Crystal & Space group & Case & Theory & Remark & Result & expt. \\
\hline
tetragonal LaPdGaN (lanthanum palladium gallium nitride) & P4/nmm & - & PBEsol & - & incompressibility 125 GPa & - \\
tetragonal strontium trisulfide (SrS₃) & P4̄2₁m & - & BEEF-vdW & - & C44 15.62 GPa; νH 0.261; longitudinal wave velocity of the polycrystalline aggregate 4.347 km s⁻¹; isotropic aggregate VS 2.474 km s⁻¹; θD from the mean sound velocity 286.1 K & - \\
hexagonal CSi₃ & P6̄m2 & under biaxial strain of +0.75% in the (0001) plane & PET-OMat-S (machine-learned potential) & without LO-TO splitting & highest optical phonon frequency at Γ 750 cm⁻¹ & - \\
tetragonal intermetallic HfPt₂Au & I4/mmm & - & r²SCAN-L & - & electronic density of states near the Fermi level (within about 0.2 eV) 0.290 states/eV per atom; average Fermi velocity 6.768 10⁵ m/s & - \\
KAgBiCl6 & C2 & - & PET-MAD-S 1.6 (machine-learned potential) & - & enthalpy of formation -1.18 eV/atom & - \\
tetragonal ordered ZnS₀.₅Se₀.₅ & P4̄m2 & P = 3 GPa & r2SCAN & - & lowest zone-center optical phonon frequency (negative if imaginary) 61.58 cm⁻¹ & - \\
TiNbPd2 & P4/mmm & - & PBEsol & - & cell volume per atom 15.3 Å3/atom & - \\
tetragonal HfPtO₄ (hafnium platinum oxide) & I4₁md & - & SevenNet-l3i5 (machine-learned potential) & - & incompressibility 219 GPa & - \\
Hg6SSe2Te3 & P3m1 & on the lattice of Cd6SSe2Te3 & r2SCAN & - & avg. NN distance rNN 2.690 angstrom; average Hg-site bond length (4 nearest neighbors) 2.734 angstrom & - \\
rhombohedral ordered Ge₁.₅Sn₀.₅O₃ & R3̄ & - & r2SCAN & doubtful & lowest zone-center optical phonon frequency (negative if imaginary) 28.53 cm⁻¹ & - \\
Y3Al & Pm-3m & - & LDA & - & theoretical band gap Eg 0.00 eV & - \\
rhombohedral Ca₂CdTeO₆ & R3 & - & r2SCAN & - & enthalpy of formation -2.15 eV/atom & - \\
rhombohedral dizirconium carbide (Zr₂C) & R3̄m & - & PET-OMAD-S (machine-learned potential) & - & cell volume per atom 16.9 Å3/atom & - \\
Ru3Pt & Pm-3m & - & LDA & - & electronic density of states near the Fermi level (within about 0.4 eV) 0.988 states/eV per atom & - \\
monoclinic MgZn₅S₂Se₄ & Cm & -0.5% uniaxial strain parallel to [001] & PBEsol & without LO-TO splitting & highest optical phonon frequency at Γ 348 cm⁻¹ & - \\
NiAu4Cd & P4/mmm & - & HSE06 & - & lowest zone-center optical phonon frequency (negative if imaginary) 52.15 cm⁻¹ & - \\
GaAsO4 & Cmmm & - & TASK & - & theoretical band gap Eg 2.25 eV & - \\
tetragonal intermetallic BaCdPt₂Ga & I4̄m2 & - & SevenNet-l3i5 (machine-learned potential) & - & incompressibility 74 GPa & - \\
La2S3 & P-3m1 & - & r²SCAN+D3(BJ) & - & total (electronic + ionic) dielectric constant 18.0 & La2S3 (phase not stated): static permittivity = 19.6 (at 1 kHz) \\
monoclinic CsAuO₂ (cesium gold oxide) & C2/m & - & r²SCAN+rVV10 & doubtful: it relaxed to a cell whose proportions differ from the given one's by over 8% & theoretical minimum direct band gap 1.407 eV & - \\
monoclinic Bi₃SbS₄Te₂ & Cm & - & r²SCAN+D3(BJ) & doubtful & total (electronic + ionic) dielectric constant 65.1 & - \\
tetragonal V₄TiC₄ (vanadium titanium carbide) & I4/m & - & PBEsol & - & lowest zone-center optical phonon frequency (negative if imaginary) 208.2 cm⁻¹ & - \\
cubic intermetallic TiCu₃ & Pm3̄m & - & MACE-MPA-0 (machine-learned potential) & - & enthalpy of formation 0.09 eV/atom & - \\
rhombohedral B₂PSb & R3m & - & optB86b-vdW & - & cell volume per atom 14.9 Å3/atom & - \\
trigonal intermetallic Pt₂Al₃ & P3̄m1 & - & LDA & - & enthalpy of formation -1.03 eV/atom & formation enthalpy = -475 kJ/mol (quoted from the de Boer and Pretorius compilations) \\
monoclinic ordered CaZn₁.₅Cd₀.₅SeTe₂ & C2 & - & PBEsol & doubtful & harmonic average of the effective mass of holes over crystal directions 0.982 m_0 & - \\
Zr2ReRh & P4/mmm & - & LDA & - & electronic density of states near the Fermi level (within about 0.2 eV) 0.303 states/eV per atom & - \\
tetragonal ordered Mg₀.₂₅Hg₀.₇₅Se & I4̄2m & - & r2SCAN & - & cell volume per atom 28.7 Å3/atom & - \\
tetragonal MgSn₄SeTe₄ & I4mm & - & PBEsol & - & lowest zone-center optical phonon frequency (negative if imaginary) -35.62 cm⁻¹ & - \\
Ba6HfO8 & Fm-3m & at 2 GPa & HSEsol & - & theoretical band gap Eg 3.81 eV & - \\
LaBS3 & C2/m & - & r2SCAN & - & harmonic average of the effective mass of holes over crystal directions 0.866 m_0 & - \\
tetragonal intermetallic Mo₃IrPt₂ & P4/mmm & - & PBEsol & - & cell volume per atom 14.8 Å3/atom & - \\